{"compound": "K2CuAgHf2Se6", "space_group": "Amm2", "method": "rev-vdW-DF2", "calculated lowest direct band-gap energy E_dir [eV]": 0.402}
{"compound": "BaSr2Cd3O6", "space_group": "C2", "method": "optB86b-vdW", "calculated lowest direct band-gap energy E_dir [eV]": 1.522}
{"compound": "IrTeBr", "space_group": "P3m1, no. 156", "method": "rev-vdW-DF2", "calculated lowest direct band-gap energy E_dir [eV]": 1.181}
{"compound": "monoclinic Cu2SiS3", "space_group": "Cc, no. 9", "system": "-1.5% biaxial strain in the (001) plane", "experiment": "unstrained Cu2SiS3 (Cc): band gap = 2.56 eV (powder)", "method": "HSE12", "calculated lowest direct band-gap energy E_dir [eV]": 2.892, "direction-averaged hole mass mh (harmonic mean) [m₀]": 0.712}